Computed values

r2SCAN+DMFT at 600 K with a fixed double counting, paramagnetic run on Pd13Se2 (P-1) finished: E_g (DMFT, paramagnetic) = 0.0 eV, DMFT mass renormalization = 1.10, Sommerfeld coefficient γ per formula unit from DMFT = 25.6 mJ/(mol K²), largest DMFT instantaneous on-site magnetic moment (z component) = 0.69 μ_B, DMFT long-time local moment along one axis in the paramagnetic state, maximum over sites = 0.07 μ_B
HSE06 run on monoclinic Cs4MnFe3O8 (P21/m, No. 11) finished: calculated band-gap energy = 1.33 eV
r²SCAN run on orthorhombic ScMn2Ir3Si3 (Pnma, No. 62) finished: ΔE_f = -0.88 eV atom⁻¹
r²SCAN run on trigonal In3Ti2N5 (P3, No. 143) finished: ρ = 6.19 g cm⁻³, energy above the lowest-energy combination of other phases = 69 meV atom⁻¹, atomization energy per atom = 4.83 eV atom⁻¹, density of states at the Fermi energy = 0.11 per eV per atom
r²SCAN run on monoclinic Au2TaF3 (C2/c, No. 15), spin-unpolarized finished: ρ = 10.73 g cm⁻³, atomization energy per atom = 4.95 eV atom⁻¹, density of states at the Fermi energy = 0.268 per eV per atom
r²SCAN run on monoclinic InTaO (C2/m, No. 12) finished: ρ = 10.15 g cm⁻³, energy above the lowest-energy combination of other phases = 95 meV atom⁻¹, atomization energy per atom = 5.76 eV atom⁻¹, density of states at the Fermi energy = 0.37 per eV per atom
r2SCAN, harmonic run on cubic FeBe2 (Fd-3m, No. 227) finished: lowest zone-centre optical mode frequency calculated with r2SCAN (negative if imaginary) = 248 1/cm, r2SCAN maximum zone-center phonon frequency without the nonanalytic correction = 915 1/cm, r2SCAN frequency of the softest cell-doubling mode (imaginary shown as negative) = 194 1/cm, wavenumber of the largest imaginary mode at the r²SCAN level (written as negative, 0 if absent) = 0 1/cm, phonon cutoff frequency from r2SCAN = 915 1/cm, phonon DOS centroid (r2SCAN) = 443 1/cm
r²SCAN run on tetragonal ZrTiCr2Ge2 (I4mm, No. 107) finished: shear modulus μ = 79 GPa, Young's modulus (Y) = 195 GPa
r2SCAN+rVV10 run on monoclinic Au2Ir2Te5 (P21/m, No. 11) finished: ρ = 11.03 g cm⁻³, energy above the lowest-energy combination of other phases = 42 meV atom⁻¹, atomization energy per atom = 4.14 eV atom⁻¹, density of states at the Fermi energy = 0.17 per eV per atom
r²SCAN run on orthorhombic CrMnFeC (Pna21, No. 33) finished: site magnetic moment (max.) = 2.64 μ_B, magnetization = 0.81 T, absolute spin polarisation at the Fermi level = 5 %
r²SCAN run on tetragonal Mg4NiO5 (I4/m, No. 87) finished: volume = 9.2 Å³/atom
PBEsol+DMFT at 600 K with a fixed double counting, paramagnetic run on orthorhombic La2FeSi4 (Amm2, No. 38), double counting: fixed, kelvin: 600 finished: E_g (DMFT, paramagnetic) = 0.0 eV, DMFT mass renormalization = 1.70, Sommerfeld coefficient γ per formula unit from DMFT = 25.6 mJ/(mol K²), DMFT long-time local moment along one axis in the paramagnetic state, maximum over sites = 1.00 μ_B, largest DMFT instantaneous on-site magnetic moment (z component) = 1.90 μ_B
r²SCAN run on monoclinic Ca2Cu2Te3 (C2/m, No. 12), spin-unpolarized finished: ρ = 5.23 g cm⁻³, atomization energy per atom = 3.79 eV atom⁻¹
HSE06 run on trigonal InZr3F13 (P-3m1, No. 164) finished: calculated E_g (direct) = 4.37 eV
r²SCAN run on Sc3O5 (P1) finished: volume = 12.1 Å³/atom
r²SCAN run on monoclinic SrCaMnGeO6 (111) surface (Pc, No. 7) finished: E_surf = 1.28 J m⁻²
r2SCAN+rVV10 run on orthorhombic GdNbSiN4 (Pna21, No. 33) finished: volume = 13.1 Å³/atom
r²SCAN run on orthorhombic LiAlH4 (012) surface (Pnc2, No. 30) finished: E_surf = 0.51 J m⁻²
r2SCAN+DMFT at 600 K with a fixed double counting, paramagnetic run on RhGa3 (Cmcm) finished: E_g (DMFT, paramagnetic) = 0.0 eV, DMFT mass renormalization = 1.04, Sommerfeld coefficient γ per formula unit from DMFT = 3.1 mJ/(mol K²), largest DMFT instantaneous on-site magnetic moment (z component) = 1.19 μ_B, DMFT long-time local moment along one axis in the paramagnetic state, maximum over sites = 0.01 μ_B
r²SCAN run on hexagonal Ti2Cr2GaC3 (P63/mmc, No. 194) finished: volume = 11.1 Å³/atom
HSE06 run on rhombohedral NdCuO3 (R-3c, No. 167) finished: volume = 11.1 Å³/atom
HSEsol run on c-BN finished: volume = 5.8 Å³/atom; vs observed: volume 5.91 Å³/atom (diffraction)
r²SCAN run on cubic Mn3Ga (221) surface (Pm-3m, No. 221) finished: E_surf = 1.57 J m⁻²
r²SCAN run on Ta2OsSi (P42/n), (001) surface finished: E_surf = 2.67 J m⁻²
r²SCAN run on orthorhombic Th5Pt4Cd (Pmmm, No. 47) finished: ΔE_f = -0.94 eV atom⁻¹
r²SCAN run on hexagonal TiNbMn2Ge2 (P-62m, No. 189) finished: bulk modulus = 134 GPa
r²SCAN run on monoclinic ScHf2N (P2/m, No. 10) finished: ρ = 10.21 g cm⁻³, energy above the lowest-energy combination of other phases = 12 meV atom⁻¹, density of states at the Fermi energy = 0.35 per eV per atom
r2SCAN+rVV10 run on Zn3AlSb3 (Pmn21) finished: magnetic moment per atom = 0.00 μB/atom
r²SCAN run on monoclinic Fe5Co2Al7 (104) surface (P2/m, No. 10) finished: E_vac − E_F = 4.72 eV
r²SCAN run on monoclinic B4C (Cm, No. 8) finished: magnetic moment per atom = 0.00 μB/atom
r²SCAN run on hexagonal VCu2Au (P63/mmc, No. 194) finished: site magnetic moment (max.) = 2.30 μ_B, magnetization = 0.00 T, absolute spin polarisation at the Fermi level = 0.00 %, energy advantage of parallel spin alignment over the best alternative arrangement = -180 meV per magnetic atom
r2SCAN+rVV10 run on tetragonal InCr2BS6 (P42/nnm, No. 134) finished: site magnetic moment (max.) = 2.82 μ_B, magnetization = 0.00 T, absolute spin polarisation at the Fermi level = 0.00 %, energy advantage of parallel spin alignment over the best alternative arrangement = -11 meV per magnetic atom